Simulation summary

1. HgCdTe2 in I-42d, temperature: 600, bands: hse06, carriers: holes, doping: 19: AMSET without the carriers' screening of phonons (r2SCAN's bands fitted to HSE06's, with spin-orbit coupling) AMSET-calculated hole mobility μh at 600 K 26 cm²/Vs, second-best-axis μp at 600 K computed with AMSET 25 cm²/Vs, ratio of POP to total scattering rate for holes in the pristine crystal at T = 600 K 93 %, intrinsic hole–polar-phonon scattering rate at 600 K 122.2 per ps, hole mobility at p = 10¹⁹ cm⁻³ and 600 K (AMSET) 24 cm²/Vs, AMSET-predicted p-type electrical conductivity at a carrier density of 10¹⁹ cm⁻³ and T = 600 K 39 S/cm
2. Ba2Ta2O7 in Cmcm: DFT (r2SCAN) G 67 GPa, elastic modulus 167 GPa
3. Sr3WO6 (tristrontium tungstate) in P21/c: an optimally tuned hybrid with spin-orbit coupling calculated band gap Eg 5.25 eV
4. Ti3VB6 in Amm2: DFT (r2SCAN) net spin moment 0.00 μ_B/atom
5. K3VO4 (tripotassium orthovanadate) in Pnma: r2SCAN+rVV10 cell volume per atom 17.8 Å3/atom [measured: K3VO4 (I-42m): volume 17.82 Å³/atom (diffraction)]
6. Cu3HfO4 in C2/m: r2SCAN+U incompressibility 93 GPa
7. Li3Ag4Fe2Cr3O16 in Cm: r2SCAN+U calculated Eg (direct) 0.49 eV
8. LiHf2ZrN4 in P4/mmm: r2SCAN, from the Fermi surface directionally averaged Drude plasma energy 5.22 eV
9. YAlSe in P4/nmm: DFT (r2SCAN) net spin moment 0.00 μ_B/atom
10. K2Na5F(01-14) surface in P-3m1: DFT (r2SCAN) workfunction 2.45 eV
11. WCrSi4(11-22) surface in P6422, spin-paired calculation: DFT (r2SCAN) workfunction 4.48 eV
12. LiGaGe2P4 in I-42m: r2SCAN+rVV10 G 43 GPa, elastic modulus 107 GPa